DFT results

Calculations on Mn9B2Ge4 in No. 121 with DFT-PBE yield an a-axis lattice constant of 9.040 angstrom and a unit-cell edge length c of 4.327 angstrom.
As measured, unstrained BPO4 (high-cristobalite type, I-4) has a density of 2.76 g/cm³ (flotation). With PBE+D3(BJ), we obtain for BPO4 in I222 (-1.5% uniaxial strain along [100]) an a-axis lattice constant of 4.163 angstrom, a b of 4.482 angstrom, a unit-cell edge length c of 7.441 angstrom, a ρ of 2.530 g/cm^3, an avg. NN distance r_NN of 1.511 angstrom and a shortest bond length from B to its first coordination sphere of 1.501 angstrom.
Calculations on Cu2InAlO4 in C2/m with DFT-PBE yield an a-axis lattice constant of 11.65 angstrom, a b of 3.097 angstrom, a unit-cell edge length c of 5.490 angstrom, a ρ of 5.639 g/cm^3, an avg. NN distance r_NN of 1.912 angstrom and a lattice parameter β (conventional cell) of 98.23 deg.
With DFT (LDA), we obtain for Fe2CoNi in No. 47 an a-axis lattice constant of 2.414 angstrom, a b of 3.435 angstrom, a unit-cell edge length c of 4.836 angstrom, a ρ of 9.498 g/cm^3, an avg. NN distance r_NN of 2.387 angstrom and a shortest bond length from Fe to its first coordination sphere of 2.362 angstrom.
In experiments on TiO2 (Pbca), a = 5.145, b = 9.184, c = 5.447 Å (diffraction, on the paper's own axes). In experiments on unstrained TiO2 (brookite, Pbca), the density is 4.13 g/cm³ (calculated from lattice parameters). With DFT-PBEsol, we obtain for brookite TiO2 in No. 61 (+1% biaxial strain in the (001) plane) an a-axis lattice constant of 5.167 angstrom, a b of 9.265 angstrom, a unit-cell edge length c of 5.391 angstrom, a ρ of 4.111 g/cm^3, an avg. NN distance r_NN of 1.884 angstrom and a shortest bond length from O to its first coordination sphere of 1.862 angstrom.
With DFT-PBEsol, we obtain for CoPd in P3m1 (-0.75% uniaxial strain along [1-100]) an a-axis lattice constant of 2.632 angstrom, a unit-cell edge length c of 16.82 angstrom, a ρ of 10.83 g/cm^3, an avg. NN distance r_NN of 2.538 angstrom, a shortest bond length from Pd to its first coordination sphere of 2.576 angstrom and a d_max from Pd to its first coordination shell of 2.820 angstrom.
With DFT-PBE, we obtain for GeSi5N8 in Pm (-1% uniaxial strain along [010]) an a-axis lattice constant of 7.732 angstrom, a b of 2.925 angstrom, a unit-cell edge length c of 7.756 angstrom, a ρ of 3.546 g/cm^3, an avg. NN distance r_NN of 1.747 angstrom and a shortest bond length from Ge to its first coordination sphere of 1.805 angstrom.
Calculations on ZnGeN2 in No. 14 (+1.5% biaxial strain in the (001) plane) with DFT-PBEsol yield an a-axis lattice constant of 5.565 angstrom, a b of 6.478 angstrom, a unit-cell edge length c of 5.427 angstrom, a ρ of 5.638 g/cm^3, an avg. NN distance r_NN of 1.905 angstrom and a shortest bond length from Zn to its first coordination sphere of 1.992 angstrom.